PbSc2TiO6 [R32], at 9 GPa; LAK; calculated direct band gap 2.061 eV
SiSn [F-43m], -1% uniaxial strain along [111]; GW (G0W0 from PBE); calculated direct band gap 0.924 eV
orthorhombic Ge2SSe [Pmn21]; GW (G0W0 from PBE); calculated direct band gap 1.425 eV; vs measured: Ge2SSe (alloy, Pnma): smallest direct gap = 1.38 eV (polarised absorption and photoreflectance)
monoclinic AgGaCl4 [C2/m]; PBE+D3(BJ); calculated direct band gap 1.974 eV